Computed values

Formula  Space group  Theory  Result  lab value
rhombohedral Al15AsO24  R3  r2SCAN  electronic permittivity by r2SCAN 3.34  -
tetragonal SrCu2S2  I4/mmm  r2SCAN, quasi-harmonic to first order  mean linear thermal expansion at 300 K by r2SCAN 25.2 10⁻⁶/K; mean Grüneisen parameter at 300 K by r2SCAN 2.58; thermal pressure coefficient at 300 K by r2SCAN 5.66 MPa/K  -
tetragonal Rb2LiAlF6  I4/mmm  r2SCAN  volume 13.2 Å³ per atom  -
orthorhombic copper germanium sulfide (Cu2GeS3)  C2221  HSE06  calculated band gap 1.44 eV  Cu2GeS3 (Cc): band gap 1.65 eV (powder, 295 K, quantum-efficiency edge)
monoclinic titanium(III) oxide (Ti2O3)  C2/m  r2SCAN+rVV10  volume 10.5 Å³ per atom  Ti2O3 (R-3c): volume 10.53 Å³/atom (diffraction)
orthorhombic YP2O6F  Imma  r2SCAN  density 2.83 g/cm³; cohesive energy 5.85 eV/atom  -
B2SO6  C2  r2SCAN+rVV10  density 3.07 g/cm³; energy above competing phases 64 meV/atom; cohesive energy 5.58 eV/atom  -
LiZrIr2  P63/mmc  r2SCAN  density 12.26 g/cm³; cohesive energy 5.83 eV/atom; states at Fermi level 1.10 per eV per atom  -
monoclinic VMoS3  P21/m  r2SCAN  largest atomic moment 1.46 μB; magnetisation 0.00 T; lead of parallel spins over the best other order -10.1 meV per magnetic atom  -
rhombohedral rubidium hexahydroxostannate (Rb2Sn(OH)6)  R-3  r2SCAN+rVV10  volume 11.0 Å³ per atom  -
tetragonal LaTh2  P4/nmm  PBEsol  logarithmic mean energy of the phonons that couple 8.3 meV; London penetration depth without defects 51 nm; coherence length without defects 161 nm; spread of the superconducting gap over the Fermi surface 23 %; product of λ and the phonons' mean square energy 57 meV²  -
MgB  P63/mmc  phonons alone in r2SCAN, at 300 K  mean free path of electrons at 300 K in r2SCAN 27.9 nm  -
triclinic Tl4Sn3Se5  P1  r2SCAN+rVV10  net magnetic moment 0.00 μB per atom  -
hexagonal Lu3CuSiS7  P63  HSE06  calculated band gap 3.08 eV  -
Ba2AlTaO6  Fm-3m  HSE06  calculated band gap 5.18 eV  -
Li3CuBr3Cl  P3m1  r2SCAN, at 0 K, by one route  spontaneous polarisation 27.3 μC/cm²  -